Calculated properties

- Cs4RbCuO2Se (space group P4/mmm, #123): SevenNet-l3i5 (machine-learned potential) formation energy per atom -1.0 eV atom⁻¹
- zirconium monosulfide (ZrS) (space group P4/nmm, #129), biaxially strained by +3% in the (110) plane: r2SCAN theoretical bandgap energy 0.0 eV; vs experiment: unstrained ZrS (NaCl type, Fm-3m): band gap = 0 eV (a metal, no gap)
- VRh (space group Cmmm, #65), biaxially strained by -2% in the (001) plane: PBEsol mean atomic volume 13 Å3/atom; vs experiment: unstrained VRh (P4/mmm): volume = 13.58 Å³/atom (diffraction)
- MnFe4Al3 (space group P4/mmm), -1% uniaxial strain along [001]: LDA (remark: doubtful) strain energy Es 0.746 meV atom⁻¹, uniaxial tensile stress (negative in compression) -2.356 GPa
- NbNi2 (space group I4/mmm, #139): LDA formation energy per atom -0.3 eV atom⁻¹
- lithium hexafluoroplumbate(IV) (Li2PbF6) (space group R3, #146): PET-MAD-S 1.6 (machine-learned potential) mean atomic volume 12 Å3/atom
- HfMo2CrN4 (space group P-6m2, #187), P-6m2 site ordering, fraction of unlike pairs = 14%: MGGAC net magnetization 0.4 μ_B/atom
- NiCo6Ge (space group P-6m2, #187), biaxially strained by +1.5% in the (0001) plane: HSE06 net magnetization 1.5 μ_B/atom